HSEsol predicts that Rh3Sn4 in R-3m has a calculated band gap of 0.0 eV.

HSE12 predicts that intermetallic HfZr2Ag in #123 has a calculated band gap of 0.0 eV.

DFT (LDA) gives krypton in #194 a calculated band gap of 6.8 eV. In experiments on Kr (solid, Fm-3m), the band gap is 11.6 eV (single crystal).

DFT (PBEsol) gives the magnesium lead zinc selenide MgPbZnSe3 in #186 (under 6 GPa pressure) a calculated band gap of 0.7 eV.

OFR2 gives intermetallic MgY2Ag in #119 a calculated band gap of 0.0 eV.

DFT (PBEsol) predicts that the hafnium gold mercury carbide Hf4AuHgC2 in #187 has a calculated band gap of 0.0 eV.

GW (G0W0 from r²SCAN) predicts that the silver indium tin telluride AgInSnTe4 in #82 has a calculated band gap of 1.5 eV.

hybrid DFT (HSE06) gives α-GeTe in R3m a calculated band gap of 0.7 eV. In the lab, GeTe (R3m) shows a band gap of 0.6 eV (distorted rock salt).